crystal	space group	system	functional	remark	result	measured
ZrSnS<sub>2</sub>Se<sub>2</sub>	C2/m, #12	Sb substitutional on Sn (Sb<sub>Sn</sub>), sublattice concentration 1/6	r²SCAN+D3(BJ)	-	length of lattice vector a 13.76 Å; length of lattice vector b 3.718 Å; c 6.586 Å; ⟨d<sub>NN</sub>⟩ (dopant site, 6-fold coordination) 2.655 Å; change in average atomic volume 0.105 %	-
MgCd<sub>3</sub>Sn<sub>2</sub>O<sub>6</sub>	Pm, #6	Sb substitutional on Sn (Sb<sub>Sn</sub>) (site 2 of 2), sublattice concentration 1/8	r²SCAN+D3(BJ)	-	length of lattice vector a 6.412 Å; length of lattice vector b 3.296 Å; c 8.949 Å; ⟨d<sub>NN</sub>⟩ (dopant site, 4-fold coordination) 2.073 Å; change in average atomic volume 1.735 %	-
CaTiO<sub>3</sub>	R-3, #148	-	HSE06	-	length of lattice vector a 5.268 Å; c 15.05 Å	-
KBC<sub>4</sub>N<sub>4</sub>	I4<sub>1</sub>/a, #88	-	r2SCAN	-	length of lattice vector a 6.993 Å; c 14.19 Å	a = 6.976, c = 14.21 Å (single crystal, single-crystal X-ray diffraction)
PdNiCuSn	Pmmm, #47	Ag substitutional on Pd (Ag<sub>Pd</sub>), 25% Ag doping	r2SCAN	-	length of lattice vector a 3.706 Å; length of lattice vector b 3.834 Å; c 4.046 Å; ⟨d<sub>NN</sub>⟩ (dopant site, 12-fold coordination) 2.750 Å; change in average atomic volume 1.381 %	-
Ba4Sn3Ge9	Cm	-	PBEsol	-	length of lattice vector a 11.25 Å; length of lattice vector b 11.16 Å; c 8.479 Å; ρ 6.424 g/cm3; avg. NN distance r<sub>NN</sub> 2.835 Å; conventional unit cell angle β 130.8 deg	-
τ-MnAl	-	Au substitutional on Mn (Au<sub>Mn</sub>), sublattice concentration 1/16	r2SCAN	-	length of lattice vector a 2.722 Å; ⟨d<sub>NN</sub>⟩ (dopant site, 12-fold coordination) 2.727 Å; change in average atomic volume 1.665 %	-
CrAu<sub>8</sub>	I4/mmm, #139	Pd substitutional on Au (Pd<sub>Au</sub>) (next to 10 Au and 2 Cr), sublattice concentration 1/24	r2SCAN	-	length of lattice vector a 8.706 Å; c 4.089 Å; ⟨d<sub>NN</sub>⟩ (dopant site, 12-fold coordination) 2.875 Å; change in average atomic volume -0.691 %	-
RuRh<sub>3</sub>Co<sub>2</sub>	P3m1, #156	-	r2SCAN	-	length of lattice vector a 2.659 Å; c 12.61 Å; ρ 11.35 g/cm3; avg. NN distance r<sub>NN</sub> 2.551 Å; shortest interatomic distance 2.438 Å	-
Zr6FeSi2	P31m	In substituting for Si, 1 in 6	r2SCAN	-	length of lattice vector a 7.630 Å; c 3.493 Å; ⟨d<sub>NN</sub>⟩ (dopant site, 9-fold coordination) 3.008 Å; change in average atomic volume 2.056 %	-
Sr<sub>5</sub>As<sub>3</sub>H	P6<sub>3</sub>/mcm, #193	P substitutional on As (P<sub>As</sub>), sublattice concentration 1/12	r2SCAN	-	length of lattice vector a 8.952 Å; c 7.125 Å; ⟨d<sub>NN</sub>⟩ (dopant site, 7-fold coordination) 3.187 Å; change in average atomic volume -0.441 %	-
CoCuIn<sub>3</sub>	P3m1, #156	-	r2SCAN	-	length of lattice vector a 4.426 Å; c 5.328 Å; ρ 8.576 g/cm3; avg. NN distance r<sub>NN</sub> 2.623 Å; shortest interatomic distance 2.609 Å	-
Ru<sub>2</sub>GeSn	P4/mmm, #123	-	r2SCAN	-	length of lattice vector a 3.092 Å; c 6.305 Å	-
TiTaMo2	P4/mmm	Sc substituting for Ta, 1 in 8	r2SCAN	-	length of lattice vector a 4.517 Å; c 3.192 Å; ⟨d<sub>NN</sub>⟩ (dopant site, 8-fold coordination) 2.814 Å; change in average atomic volume 0.531 %	-
GdNi<sub>4</sub>In	F-43m, #216	-	PBEsol	-	length of lattice vector a 6.965 Å; ρ 9.964 g/cm3; avg. NN distance r<sub>NN</sub> 2.591 Å; mean Ni–neighbor distance (6 nearest neighbors) 2.462 Å	a = 7.072 Å (polycrystal, powder X-ray diffraction)
Pb<sub>7</sub>SnS<sub>8</sub>	P4/mmm, #123	As substitutional on S (As<sub>S</sub>) (site 3 of 4), sublattice concentration 1/16	r2SCAN	-	length of lattice vector a 5.937 Å; c 11.95 Å; ⟨d<sub>NN</sub>⟩ (dopant site, 6-fold coordination) 2.956 Å; change in average atomic volume -0.354 %	-
Li<sub>5</sub>HF<sub>4</sub>	R-3m, #166	Zn substitutional on Li (Zn<sub>Li</sub>) (site 2 of 3), sublattice concentration 1/20	r2SCAN	-	length of lattice vector a 2.846 Å; c 36.43 Å; change in average atomic volume 6.783 %	-
Ba2MgRuO6	Fm-3m	Fe substituting for Mg, 1 in 4	r2SCAN	not the ground state	length of lattice vector a 8.051 Å; ⟨d<sub>NN</sub>⟩ (dopant site, 6-fold coordination) 2.035 Å; change in average atomic volume -0.169 %	-
YAgS<sub>2</sub>	P2/m, #10	Cd substitutional on Ag (Cd<sub>Ag</sub>), sublattice concentration 1/8	PBEsol	-	length of lattice vector a 6.534 Å; length of lattice vector b 3.975 Å; c 6.858 Å; ⟨d<sub>NN</sub>⟩ (dopant site, 5-fold coordination) 2.743 Å; change in average atomic volume -0.192 %	-
FeCo<sub>2</sub>S<sub>4</sub>	I4<sub>1</sub>/amd, #141	Cr substitutional on Fe (Cr<sub>Fe</sub>), sublattice concentration 1/4	r2SCAN	-	length of lattice vector a 6.577 Å; c 9.301 Å; ⟨d<sub>NN</sub>⟩ (dopant site, 4-fold coordination) 2.155 Å; change in average atomic volume 1.022 %	-
ZrTi<sub>3</sub>Mn<sub>2</sub>	P4/mmm, #123	-	r2SCAN	-	length of lattice vector a 3.008 Å; c 10.25 Å	-
Hf<sub>2</sub>PtNiSi<sub>2</sub>	R3m, #160	-	r2SCAN	-	length of lattice vector a 4.186 Å; c 20.52 Å	-
NbSn3S8	P3m1	I substituting for S (site 3 of 8), 1 in 24	r²SCAN+D3(BJ)	-	length of lattice vector a 3.618 Å; c 24.23 Å; ⟨d<sub>NN</sub>⟩ (dopant site, 3-fold coordination) 3.006 Å; change in average atomic volume 3.004 %	-
Al<sub>2</sub>B<sub>6</sub>N<sub>5</sub>P<sub>3</sub>	P3m1, #156	Ge substitutional on P (Ge<sub>P</sub>) (site 1 of 3), 8.33% Ge doping	r2SCAN	-	length of lattice vector a 2.952 Å; c 19.82 Å; ⟨d<sub>NN</sub>⟩ (dopant site, 4-fold coordination) 1.979 Å; change in average atomic volume 0.398 %	-